DFT results

B3PW91 predicts that Sr2HgO2Cl2 [C2/m, #12] ((001) biaxial strain, ε_∥ = +1%, ε_⊥ = 0) has a calculated lowest direct band-gap energy E_dir of 5.607 eV.
DFT-HSE06 predicts that BeZn4Se3Te2 [Imm2, #44] (uniaxial strain ε = -1.5% along [010]) has a calculated lowest direct band-gap energy E_dir of 2.303 eV.
DFT-HSE06 gives CsRb2P [Fm-3m, #225] (constrained to the CsRb2As lattice) a calculated lowest direct band-gap energy E_dir of 1.386 eV.
DFT-HSE06 predicts that Ag2CdGeTe2Se2 [C2, #5] (ε_biax = +1.5% in the (100) plane) has a calculated lowest direct band-gap energy E_dir of 0.695 eV, an energy difference ΔE with respect to the unstrained lattice of 1.845 meV per atom and an avg. in-plane stress (+ = tension) of 0.659 GPa.
DFT-PBEsol predicts that TiGeO4 [I-4m2, #119] has a calculated lowest direct band-gap energy E_dir of 2.634 eV.
evGW0@PBEsol predicts that Cd4Se3Te [Cm, #8] has a calculated lowest direct band-gap energy E_dir of 1.126 eV.
DFT (LDA) predicts that germanium monosulfide (GeS) [P3m1, #156] (ε_biax = +2% in the (0001) plane) has a calculated lowest direct band-gap energy E_dir of 1.320 eV. When unstrained GeS (Pnma) is measured, the smallest direct gap is 1.59 eV (single crystal, 295 K, photoreflectance).
DFT-HSE06 gives InGa5Sb6 [R3, #146] a calculated lowest direct band-gap energy E_dir of 0.502 eV and a directionally averaged hole effective mass (harmonic mean) of 0.087 m_0.
DFT-PBEsol gives NaAlSe2 [C2] a calculated lowest direct band-gap energy E_dir of 2.801 eV.
DFT-HSE06 gives w-BN [P63mc] (+1.2% uniaxial strain along [1-100]) a calculated lowest direct band-gap energy E_dir of 9.739 eV. Experimentally, BN (hexagonal (h-BN), P63/mmc) has a smallest direct gap of 6.45 eV (film, doped, 300 K, photocurrent excitation spectroscopy).
TASK gives KMgSb [P4/nmm, #129] a calculated lowest direct band-gap energy E_dir of 2.894 eV.
MS2 gives Li2CaSiSe4 [I-4, #82] a calculated lowest direct band-gap energy E_dir of 3.193 eV.
rVV10 predicts that AsF4 [P1] (at 1.5 GPa) has a calculated lowest direct band-gap energy E_dir of 4.544 eV.
DFT-HSE06 predicts that TaIrGe [F-43m, #216] (ε_biax = +0.8% in the (110) plane) has a calculated lowest direct band-gap energy E_dir of 2.362 eV.
DFT-HSE06 predicts that Cd4ZnSe5 [I-4m2, #119] has a calculated lowest direct band-gap energy E_dir of 1.570 eV.
BEEF-vdW predicts that 4H-ZnS [P63mc] (-1% uniaxial strain along [0001]) has a calculated lowest direct band-gap energy E_dir of 2.136 eV. As measured, unstrained ZnS (4H, P63mc) has a band gap of 3.85 eV.
DFT-HSE06 predicts that Zn4SSeTe2 [P-42m] has a calculated lowest direct band-gap energy E_dir of 1.935 eV.
DFT-PBEsol gives ZnAlAsS [R3m, #160] a calculated lowest direct band-gap energy E_dir of 1.158 eV.
DFT-HSE06 gives aluminum thiophosphate (AlPS4) [I-4, #82] (ε_biax = -1% in the (001) plane) a calculated lowest direct band-gap energy E_dir of 3.848 eV.
DFT-HSE06 gives Ti2Sn3C5 [P3m1] a calculated lowest direct band-gap energy E_dir of 2.391 eV.
HISS gives K2Li4AsSb [Pmm2] a calculated lowest direct band-gap energy E_dir of 1.555 eV, a directionally averaged hole effective mass (harmonic mean) of 0.402 m_0, an isotropic shear modulus μ (Hill approximation) of 12.65 GPa, a VRH-averaged elastic modulus E of 31.23 GPa, a Poisson's ratio from the Hill-averaged bulk and shear moduli of 0.235 and a longitudinal wave velocity of the polycrystalline aggregate of 3.845 km/s.
DFT-r2SCAN gives In2Al3GaAs4P2 [Cm, #8] (4 GPa) a calculated lowest direct band-gap energy E_dir of 1.251 eV.
DFT-r2SCAN gives 3R-copper aluminum oxide a calculated lowest direct band-gap energy E_dir of 2.891 eV.
mBJ predicts that RbK2InCl4 [P2/m, #10] ((001) biaxial strain, ε_∥ = +1.5%, ε_⊥ = 0) has a calculated lowest direct band-gap energy E_dir of 4.571 eV.
DD-PBE0 predicts that sodium bismuth fluoride (NaBiF4) [P4/mmm, #123] has a calculated lowest direct band-gap energy E_dir of 8.293 eV.
HSE06+D3(BJ) gives Bi4Te3S3 [Pmn21, #31] a calculated lowest direct band-gap energy E_dir of 1.249 eV. Measurements on Bi2Te1.5S1.5 (alloy, R-3m) find a band gap of 0.2 eV (ARPES at 10-80 K).
DFT-HSE06 predicts that Ag2CdZrS4 [I-42m, #121] (ε_biax = -1% in the (100) plane) has a calculated lowest direct band-gap energy E_dir of 2.532 eV, an energy difference ΔE with respect to the unstrained lattice of 0.609 meV per atom and an avg. in-plane stress (+ = tension) of -0.387 GPa.
HSEsol predicts that Ga3Al2AsSb4 [Imm2, #44] has a calculated lowest direct band-gap energy E_dir of 0.939 eV.
DFT-r2SCAN predicts that H4SnNCl3 [R3, #146] has a calculated lowest direct band-gap energy E_dir of 3.029 eV.
r2SCANh gives GeSi11 [Pmm2, #25] a calculated lowest direct band-gap energy E_dir of 1.328 eV.
DFT-HSE06 gives GaAl2N2Sb [P21, #4] a calculated lowest direct band-gap energy E_dir of 1.772 eV.
DD-r2SCANH predicts that Sc2InGaN4 [Cmmm, #65] has a calculated lowest direct band-gap energy E_dir of 1.514 eV.